With HSE06@PBE, we obtain for monoclinic ordered Ga0.5Al0.5Sb0.25As0.75 in Cm a calculated min. direct gap of 1.196 eV.
Calculations on trigonal ordered Mg0.5Zn0.5Se in P3m1 with HSE06@PBE yield a calculated min. direct gap of 2.689 eV.
With HSE06@PBE, we obtain for monoclinic AlB2N2P in Cm (-1.5% [001] uniaxial strain) a calculated min. direct gap of 2.810 eV.
Experimentally, ScN (rock-salt, Fm-3m) has a smallest direct gap of 2.1 eV. Calculations on zinc-blende ScN in F-43m with PBE0 yield a calculated min. direct gap of 4.355 eV.
When SiC (cubic, F-43m) is measured, the smallest direct gap is 6.0 eV (300 K). With GW (G0W0 from PBE), we obtain for 6H-silicon carbide (starting from P63mc structure 2) a calculated min. direct gap of 4.089 eV.
In the lab, CaF2 (Fm-3m) shows a smallest direct gap of 12.1 eV (far-UV reflectance). With rev-vdW-DF2, we obtain for alpha-calcium fluoride a calculated min. direct gap of 7.336 eV.
Calculations on trigonal GaH9Sc2 in P-3m1 with revPBE yield a calculated min. direct gap of 2.453 eV.
With PBEsol, we obtain for cubic CsF6KPt in F-43m (+2% [111] uniaxial strain) a calculated min. direct gap of 2.671 eV.
With HSE06@PBE, we obtain for tetragonal lutetium tantalate (LuTaO4) in P-4m2 a calculated min. direct gap of 5.204 eV.
Calculations on orthorhombic bismuth antimonate (BiSbO4) in Cmmm ((001) biaxial strain, ε = +1.6%) with HSE06@PBE yield a calculated min. direct gap of 2.988 eV.
Experimentally, GaP (F-43m) has a smallest direct gap of 2.78 eV (298 K, at zone centre). Calculations on zinc-blende gallium(III) phosphide with GW (G0W0 from PBE) yield a calculated min. direct gap of 2.435 eV.
Experiment gives unstrained RuSi (P213) a band gap of 0.26 eV (electrical transport). With PBE, we obtain for FeSi-type RuSi in P213 (+1.5% biaxial strain in the (110) plane, other dimensions held) a calculated min. direct gap of 0.316 eV.